Benchmark for K2NaH2IO6·4H2O (P-1)

### Volume
| source | value | notes |
|---|---|---|
| r2SCAN | 10.25 Å³/atom | calculated |
| r²SCAN+rVV10 | 9.97 Å³/atom | calculated |
| measured | 10.39 Å³/atom | diffraction |